* magnesium vanadium oxide Mg₃VO₄ (Cmmm), calcium incorporated on the magnesium sublattice (site 1 of 2), site fraction 1/12: HISS calculated widest band gap in the vicinity of the Fermi level 3.622 eV, calculated energy gap between occupied and unoccupied states 3.622 eV, net spin magnetization integrated over the cell 0.000 μB, largest local magnetic moment (spin contribution) 2.425 μB
* yttrium molybdenum oxide Y₆MoO₁₂ (R3̄): LDA calculated widest band gap in the vicinity of the Fermi level 2.353 eV, calculated energy gap between occupied and unoccupied states 2.353 eV
* calcium vanadium oxide Ca₃V₂O₈ (C2/m), titanium incorporated on the vanadium sublattice, site fraction 1/8: HSE calculated widest band gap in the vicinity of the Fermi level 3.082 eV, calculated energy gap between occupied and unoccupied states 2.126 eV, net spin magnetization integrated over the cell 1 μB, largest local magnetic moment (spin contribution) 0.777 μB; vs measured: undoped Ca3V2O8 (R3c): optical gap 3.5 eV (fundamental absorption boundary, optical absorption)
* m-LaVO₄, yttrium incorporated on the lanthanum sublattice, site fraction 1/4: AM05 calculated widest band gap in the vicinity of the Fermi level 3.454 eV, calculated energy gap between occupied and unoccupied states 3.454 eV; vs measured: undoped LaVO4 (monoclinic monazite, P21/c): band gap 3.5 eV (powder)
* BaTiO3 (C2221): DD-r2SCANH calculated widest band gap in the vicinity of the Fermi level 4.178 eV, calculated energy gap between occupied and unoccupied states 4.178 eV; vs measured: BaTiO3 (phase not stated): band gap 3.41 eV (polycrystal, thermal gap extrapolated to 0 K from high-temperature redox enthalpies, high-temperature equilibrium conductivity)
* Ga₉NAs₈ (P31m), neutral arsenic monovacancy (site 3 of 3), 36-atom simulation cell: HSE calculated widest band gap in the vicinity of the Fermi level 0.264 eV, calculated energy gap between occupied and unoccupied states 0.000 eV
* zinc tin selenide Zn₂SnSe₄ (P4̄2m): r²SCAN calculated widest band gap in the vicinity of the Fermi level 0.871 eV, calculated energy gap between occupied and unoccupied states 0.871 eV
* YSeF (Pnma), S substituting for Se, 1 in 8: GGA-PBEsol calculated widest band gap in the vicinity of the Fermi level 2.361 eV, calculated energy gap between occupied and unoccupied states 2.361 eV
* LiNbO3-type ZnTiO₃, palladium incorporated on the titanium sublattice, site fraction 1/8: GGA-PBEsol calculated widest band gap in the vicinity of the Fermi level 1.579 eV, calculated energy gap between occupied and unoccupied states 1.579 eV; vs measured: undoped ZnTiO3 (R-3): band gap 3.06 eV
* RbTlClBr (P4/mmm), neutral Rb interstitial, 32-atom cell: DD-r2SCANH calculated widest band gap in the vicinity of the Fermi level 2.988 eV, net spin magnetization integrated over the cell 1 μB, largest local magnetic moment (spin contribution) 0.104 μB
* lanthanum molybdenum oxide La₂MoO₅ (I4/m), iron incorporated on the molybdenum sublattice, site fraction 1/4: HISS (remark: doubtful) calculated widest band gap in the vicinity of the Fermi level 1.093 eV
* Ga₄N₃P (Pm), carbon incorporated on the nitrogen sublattice (site 3 of 3), site fraction 1/12: HSE calculated widest band gap in the vicinity of the Fermi level 0.341 eV, calculated energy gap between occupied and unoccupied states 0.000 eV
* magnesium scandium silver fluoride MgScAg₂F₇ (Imm2), chlorine incorporated on the fluorine sublattice (site 1 of 6), site fraction 1/28: DD-RSH-CAM calculated widest band gap in the vicinity of the Fermi level 7.051 eV, calculated energy gap between occupied and unoccupied states 7.051 eV
* silver cobalt fluoride AgCoF₄ (Cmmm): mTASK (remark: not the ground state) calculated widest band gap in the vicinity of the Fermi level 0.709 eV, calculated energy gap between occupied and unoccupied states 0.709 eV
* indium gallium aluminum antimonide In₂Ga₃Al₃Sb₈ (P1): r²SCAN calculated widest band gap in the vicinity of the Fermi level 0.464 eV, calculated energy gap between occupied and unoccupied states 0.464 eV
* chalcopyrite AgInS₂ (I4̄2d): HISS calculated widest band gap in the vicinity of the Fermi level 1.942 eV, calculated energy gap between occupied and unoccupied states 1.942 eV; vs measured: band gap 1.86 eV (300 K, polarized electroreflectance)
* sodium zinc oxide Na₂ZnO₂ (P2₁/c), lithium incorporated on the sodium sublattice (site 1 of 2), site fraction 1/16: DD-RSH-CAM calculated widest band gap in the vicinity of the Fermi level 5.017 eV, calculated energy gap between occupied and unoccupied states 5.017 eV
* Sb2AsS2 (C2/m), Mn substituting for Sb (3-fold site), 1 in 12: HISS calculated widest band gap in the vicinity of the Fermi level 0.424 eV, calculated energy gap between occupied and unoccupied states 0.424 eV, net spin magnetization integrated over the cell 4 μB, largest local magnetic moment (spin contribution) 4.414 μB
* barium magnesium arsenide Ba₂MgAs₂ (Ibam), carbon incorporated on the arsenic sublattice, site fraction 1/12: HISS calculated widest band gap in the vicinity of the Fermi level 1.419 eV, calculated energy gap between occupied and unoccupied states 1.419 eV, net spin magnetization integrated over the cell 1 μB
* TeAsI (C2/m), selenium incorporated on the arsenic sublattice, site fraction 1/12: r2SCAN+D3(BJ) (remark: doubtful) calculated widest band gap in the vicinity of the Fermi level 0.204 eV
* Cd₂Hg₂SSe₃ (P3m1), chlorine incorporated on the sulfur sublattice, site fraction 1/4: HSE calculated widest band gap in the vicinity of the Fermi level 0.333 eV, calculated energy gap between occupied and unoccupied states 0.000 eV
* beta′-MoO₃ (P2₁/c), iridium incorporated on the molybdenum sublattice (site 1 of 2), site fraction 1/8: r²SCAN calculated widest band gap in the vicinity of the Fermi level 0.203 eV, calculated energy gap between occupied and unoccupied states 0.203 eV; vs measured: undoped MoO3 (orthorhombic alpha-MoO3, Pnma): band gap 3.2 eV
* cadmium zirconium fluoride CdZrF₆ (Fm3̄m): HSE calculated widest band gap in the vicinity of the Fermi level 8.200 eV, calculated energy gap between occupied and unoccupied states 8.200 eV
* 2H-BaNiO₃ (P6₃/mmc), germanium incorporated on the oxygen sublattice, site fraction 1/18: HSE calculated widest band gap in the vicinity of the Fermi level 1.199 eV, calculated energy gap between occupied and unoccupied states 1.199 eV, net spin magnetization integrated over the cell 2 μB, largest local magnetic moment (spin contribution) 0.869 μB
* lithium scandium titanium oxide LiScTi₂O₆ (Pmc2₁), neutral lithium monovacancy, 40-atom simulation cell: HSE calculated widest band gap in the vicinity of the Fermi level 2.444 eV, calculated energy gap between occupied and unoccupied states 1.954 eV, net spin magnetization integrated over the cell 1 μB, largest local magnetic moment (spin contribution) 0.462 μB
* sodium strontium ruthenium oxide NaSr₂RuO₆ (P2₁/c), neutral ruthenium antisite on the sodium site, 40-atom simulation cell: HSE calculated widest band gap in the vicinity of the Fermi level 1.344 eV, calculated energy gap between occupied and unoccupied states 1.344 eV, net spin magnetization integrated over the cell 11 μB, largest local magnetic moment (spin contribution) 1.773 μB
* Ru3Te8 (R-3): HSE calculated widest band gap in the vicinity of the Fermi level 0.203 eV, calculated energy gap between occupied and unoccupied states 0.000 eV
* sodium bismuth hafnium oxide NaBiHf₂O₆ (C2/m), neutral sodium antisite on the hafnium site, 30-atom simulation cell: GGA-PBEsol calculated widest band gap in the vicinity of the Fermi level 1.957 eV, calculated energy gap between occupied and unoccupied states 0.000 eV
* sodium nickel vanadium fluoride Na₂NiVF₇ (Imma), neutral sodium monovacancy (site 1 of 2), 44-atom simulation cell: r²SCAN (remark: not the ground state) calculated widest band gap in the vicinity of the Fermi level 0.735 eV, calculated energy gap between occupied and unoccupied states 0.000 eV
* pseudobrookite MgTi₂O₅, copper incorporated on the titanium sublattice, 8.33% Cu substitution: HSE calculated widest band gap in the vicinity of the Fermi level 2.151 eV, calculated energy gap between occupied and unoccupied states 1.642 eV, net spin magnetization integrated over the cell 1 μB, largest local magnetic moment (spin contribution) 0.680 μB; vs measured: undoped MgTi2O5 (pseudobrookite, Cmcm): band gap 3.4 eV
* Ba3Hf2MnO9 (P-3m1), neutral Hf vacancy, 30-atom cell: BEEF-vdW (remark: doubtful) calculated widest band gap in the vicinity of the Fermi level 1.016 eV, calculated energy gap between occupied and unoccupied states 0.000 eV
* Al₂GeS (I4̄2d): optB88-vdW calculated widest band gap in the vicinity of the Fermi level 1.282 eV, calculated energy gap between occupied and unoccupied states 1.282 eV